rocksalt SnS was studied in GGA-PBEsol, where its θD from the mean sound velocity equals 289.7 K. In experiments on SnS (Pnma), the Debye temperature is 198 K (from elastic constants, ultrasonic pulse echo).
hexagonal-diamond Ge (P63/mmc) was studied in PW91 (remark: doubtful), where its θD from the mean sound velocity equals 315.6 K. As measured, Ge (Fd-3m) has a Debye temperature of 362 K (below 4 K).
Within r2SCAN meta-GGA, In2AlN3 (I-4m2) is found to have a θD from the mean sound velocity of 483.7 K.
Within PET-OMat-S (machine-learned potential), Al4PAs3 (Pmm2) is found to have a θD from the mean sound velocity of 411.1 K.
Within r2SCAN meta-GGA, TiSiC2 (P3m1) is found to have a θD from the mean sound velocity of 737.7 K.
Within r²SCAN+D3(BJ)-ATM, TaNbN2 (P-6m2) is found to have a θD from the mean sound velocity of 660.1 K.
Within r2SCAN meta-GGA, NbWAl6 (Cmmm) is found to have a θD from the mean sound velocity of 551.9 K.
Ta2S5 (Pmmn) was studied in GGA-PBE (remark: doubtful: it relaxed to a cell whose proportions differ from the given one's by over 8%), where its θD from the mean sound velocity equals 139.0 K.
Within GGA-PBEsol, K2TaSbO6 (P4/mmm) is found to have a θD from the mean sound velocity of 628.9 K.
Within DFT-LDA, In6PAs3Sb2 (Pmm2) (remark: doubtful) is found to have a θD from the mean sound velocity of 148.4 K.
Within r2SCAN meta-GGA, NaCrO2 (C2/m) is found to have a θD from the mean sound velocity of 695.8 K.
Within GGA-PBEsol, BaZnC2O6 (R-3m) is found to have a θD from the mean sound velocity of 363.8 K.
CuAl3 (Pm-3m) was studied in EAM (force field), where its θD from the mean sound velocity equals 430.4 K.
Within GGA-PBEsol, YSc2In2N5 (Imm2) is found to have a θD from the mean sound velocity of 597.3 K.
bcc Fe (Im-3m) was studied in r2SCAN meta-GGA, where its θD from the mean sound velocity equals 424.9 K. In experiments on it, the Debye temperature is 477 K (0 K, from elastic constants).
Within r2SCAN meta-GGA, Al2MoO6 (P4_2/mnm) is found to have a θD from the mean sound velocity of 834.7 K.
YSc2GaN4 (I4/mmm) was studied in GGA-PBEsol, where its θD from the mean sound velocity equals 691.6 K.
NbSiC2 (P3m1) was studied in GGA-PBEsol, where its θD from the mean sound velocity equals 609.0 K.
Within GFN1-xTB (tight binding), InGaAlAs3 (Cm) is found to have a θD from the mean sound velocity of 227.5 K.
Within PET-MAD-S 1.6 (machine-learned potential), PdMg (P4/mmm) (remark: doubtful: it relaxed to a cell whose proportions differ from the given one's by over 8%) is found to have a θD from the mean sound velocity of 283.5 K.
2H-SiC was studied in GGA-PBE, where its θD from the mean sound velocity equals 1142 K. In experiments on SiC (3-layer polytype, F-43m), the Debye temperature is 1110 K (calorimetric, T→0 limit from published cryogenic heat capacities).
Within r2SCAN meta-GGA, In2GaAlS6 (P-6m2) is found to have a θD from the mean sound velocity of 341.9 K.
Within GGA-PBE, RuSe2 (Pnnm) (on the lattice of FeSe2) is found to have a θD from the mean sound velocity of 431.0 K.
Within r2SCAN meta-GGA, KTlI2 (P-3m1) is found to have a θD from the mean sound velocity of 105.4 K.
VPtSi (F-43m) was studied in GGA-PBEsol, where its θD from the mean sound velocity equals 309.7 K.
Within GGA-PBE, TlBi2 (P6/mmm) is found to have a θD from the mean sound velocity of 116.0 K. Measurements on TlBi2 (P6/mmm) find a Debye temperature of 104 K (hexagonal AlB2-type, ceramic, calorimetric, relaxation calorimetry).
Within r2SCAN meta-GGA, ZrVCN (P4/mmm) (remark: doubtful) is found to have a θD from the mean sound velocity of 787.5 K.
Within PET-OMat-S (machine-learned potential), TiFe2 (C2/m) (remark: not the ground state) is found to have a θD from the mean sound velocity of 423.8 K.
B2AlSb3 (Imm2) was studied in SevenNet-l3i5 (machine-learned potential), where its θD from the mean sound velocity equals 304.3 K.
SiGe (P-6m2) was studied in GFN1-xTB (tight binding), where its θD from the mean sound velocity equals 378.5 K.
CuTaO3 (R-3c) was studied in GGA-PBE, where its θD from the mean sound velocity equals 405.3 K.
Within DFT-LDA, Hg2SSe (R-3m) is found to have a θD from the mean sound velocity of 194.6 K.